r²SCAN run on (110) Ag₂Ga₂Se₃S surface (C2), Ag-terminated, with Se beneath and, on the other side, Se-terminated, with Ga and Se beneath finished: surface energy γ̄ (mean of top and bottom surfaces) = 0.37 J/m², mean tensile surface stress averaged over in-plane directions = 0.0 N/m
r2SCAN with HSE06 band edges run on HgRh₂Se₄ (Fd-3m), Li_Hg, Δμ at the growth limit of lowest defect ΔHf (remark: further charges may be stable) finished: E_form at the VBM (q = -1) = 0.73 eV
HSE run on rutile SnO₂ (P4₂/mnm), (Sb_Sn + Va_Sn) complex (remark: Sb_Sn–v_Sn can rearrange into a lower defect; v_Sn can rearrange into a lower defect) finished: binding energy of the complex (energy released on pairing) for (Sb_Sn-Va_Sn) (q = -2) from Sb_Sn (q = +1) + Va_Sn (q = -3) = 1.75 eV
r2SCAN with HSE06 band edges run on chalcopyrite CdSiAs₂, O_As, Δμ at the growth limit of lowest defect ΔHf finished: E_form at the VBM (q = +1) = 1.57 eV, E_form at the VBM (q = 0) = 2.82 eV, E_form at the VBM (q = -1) = 3.52 eV, E_form at the VBM (q = -2) = 5.33 eV, E_form at the VBM (q = -3) = 6.95 eV
r²SCAN run on (110) Nb₃Cr₃C surface (Fd-3m), terminated by half a layer of Cr, with 2 Nb beneath finished: electron work function = 3.8 eV
r2SCAN with HSE06 band edges run on tetragonal SrSnO₃, Li_Sr finished: 300 K emission peak width (FWHM) for capture of a CBM electron by the 0 charge state = 0.62 eV
r²SCAN run on (110) A15 V₃Ge surface, terminated by half a layer of Ge, with V beneath finished: shift of the outer Ge atoms toward the vacuum, relative to the slab midplane = -0.10 Å
r2SCAN+rVV10 with HSE06 band edges run on InTe (R3m), Va_Te, 3a site at (0, 0, 0.49) (remark: further charges may be stable) finished: zero-phonon energy for hole capture at a centre of charge -2 = 0.52 eV, E_rel (h⁺ capture at q = -2) = 0.21 eV, average vibrational quantum for hole capture by a center of charge -2 = 13 meV, lower bound on the Huang–Rhys factor S for hole capture in charge state -2 = 16.4, classical activation energy for non-radiative capture of a hole by the defect with charge -2 = 0.11 eV, emission peak energy for radiative hole capture in charge state -2 = 0.31 eV
r2SCAN+rVV10 run on Pb₀.₇₃₃Cr₀.₂₆₇Te (Fm-3m), randomly substituted solid solution finished: alloy formation energy relative to the end members = 64.7 meV atom⁻¹, regular-solution coefficient of the mixing energy = 0.662 eV per shared site, total spin moment per atom = 0.53 μ_B/atom, ρ_calc = 7.77 g/cm3, relative volume deviation from Vegard's law = 1.2 %
r2SCAN+rVV10 run on TaS2 (R-3m) finished: V/N = 20 A^3/atom; vs measured: TaS2 (Fmm2): volume = 35.06 Å³/atom (diffraction)
r2SCAN+rVV10 run on (111) K₂Te surface (Fm-3m), K-terminated, with Te beneath finished: surface energy γ = 0.2 J/m²
r²SCAN run on Co₂FeAl₀.₂₅Si₀.₇₅ (Fm-3m), randomly substituted solid solution finished: heat of formation = -0.4 eV/atom